DFT results

pyrochlore-type scandium pyrosilicate
functional: r2SCAN0, of the electrons alone, at long wavelengths
birefringence: 0.000
refractive index: 1.922
experimental value: Sc2Si2O7 (C2/m): refractive index 1.754 (at 589 nm, least principal value)

marcasite-type iron diselenide, (120) surface, spin polarization neglected
functional: r2SCAN
remark: may be polar
surface energy: 1.3 J/m2

monoclinic dizinc pyrophosphate (Zn₂P₂O₇) (C2)
functional: HSE06
formation energy: -2.1 eV/atom
experimental value: Zn2P2O7 (C2/c): formation enthalpy -600 kcal/mol (single crystal, 298.15 K)

triclinic BeSi₃B₂₁As₃ (P1)
functional: r2SCAN+rVV10 with the gap of HSE06, with independent particles
highest principal long-wave refractive index: 2.89
energy of the single oscillator that stands for its dispersion: 6.2 eV

rhombohedral Sn₄As₃Te (R3̄m)
functional: rev-vdW-DF2
density: 6.63 g/cm³
energy above competing phases: 29 meV/atom
states at Fermi level: 0.46 per eV per atom

tetragonal lithium metagallate (LiGaO₂) (I4̄2d)
functional: r2SCAN
electronic permittivity by r2SCAN: 3.13
experimental value: LiGaO2 (Pna21): electronic permittivity 2.93 (along b, by spectroscopic ellipsometry)

Ta2WTc (Fm-3m), spin-orbit: if heavy
functional: the Boltzmann equation for a metal (on r2SCAN's electron-phonon coupling, with PBEsol's spin-orbit correction)
phonon-limited resistivity at 300 K: 5.98 μΩ cm
phonon-limited resistivity at 300 K along the best direction in r2SCAN, with any correction for spin-orbit coupling: 5.98 μΩ cm
ratio of the highest to the lowest resistivity by direction in r2SCAN, with any correction for spin-orbit coupling: 1.00
mean free path of electrons at 300 K in r2SCAN, with any correction for spin-orbit coupling: 18.1 nm
Drude lifetime of the electrons at 300 K in r2SCAN, with any correction for spin-orbit coupling: 20.6 fs
resistivity at 300 K of a square wire 8 nm wide in r2SCAN, with any correction for spin-orbit coupling: 19.8 μΩ cm

monoclinic Ti(TeO₃)₂ (P2₁/c)
functional: r2SCAN+rVV10
density: 4.52 g/cm³
energy above competing phases: 48 meV/atom
cohesive energy: 4.83 eV/atom